Compound  Symmetry  System  Theory  Remark  Result  observed
anatase hafnia  -  -  GW (G0W0 from PBE)  -  calculated band-gap energy 6.28 eV  HfO2 (phase not stated): band gap = 6.0 eV (gate dielectric)
TiCu  R3̄m  -  revTPSS  -  DOS within ~0.2 eV of E_F 1.078 states/eV per atom; ⟨v_F⟩ 3.496 10⁵ m/s  -
Ti4PdPt3Ge4  P-43m  -  GGA-PBEsol  doubtful  mean high-frequency relative permittivity 19.71; mean long-wavelength refractive index 4.439  -
Si₂CSn  R3m  -  rev-vdW-DF2  -  length of lattice vector a 3.087 angstrom; c-axis lattice parameter 24.80 angstrom; density ρ 4.549 g/cm^3; average nearest-neighbor distance 2.107 angstrom; min. Si–1NN distance 1.885 angstrom; largest Si–ligand distance in the first coordination shell 1.915 angstrom  -
germanium-IV  -  -  GFN1-xTB (tight binding)  -  DOS within ~0.2 eV of E_F 0.168 states/eV per atom  -
MgZrOs₂C₄  P4mm  -  GGA-PBE  -  DOS within ~0.2 eV of E_F 0.511 states/eV per atom  -
Na2InScO4  P-3m1  on the lattice of Cu2InScO4  GW (G0W0 from PBE)  -  calculated lowest direct band-gap energy E_dir 2.903 eV  -
rock-salt strontium telluride  -  -  GW (G0W0 from PBE)  -  calculated band-gap energy 2.69 eV  smallest direct gap = 3.6 eV (optical spectroscopy)
Pd₄GePb  P6̄m2  -  SevenNet-l3i5 (machine-learned potential)  -  lowest optical phonon frequency at Γ (imaginary shown as negative) 12.22 cm^-1  -
Cd₃Hg₄S₄Se₃  R3m  -  SevenNet-l3i5+D3(BJ) (machine-learned potential)  -  modulus of rigidity (Hill average) 12.12 GPa; Young's modulus (Voigt–Reuss–Hill average) 33.79 GPa; elastic tensor component C11 73.52 GPa; elastic tensor component C12 45.04 GPa; elastic tensor component C13 40.78 GPa; elastic tensor component C33 77.45 GPa  -
HfTa4C5  R-3m  -1% biaxial strain in the (0001) plane  GGA-PBEsol  -  average volume per atom 11.0 Å3/atom  -
AlAg₃  Pm3̄m  -  GGA-PBEsol  -  density ρ 8.967 g/cm^3; average nearest-neighbor distance 2.842 angstrom; length of lattice vector a 4.019 angstrom; average of the 12 shortest interatomic distances from the Ag site 2.842 angstrom  AlAg3 (Mn type (cP20), P4332): density = 8.7 g/cm³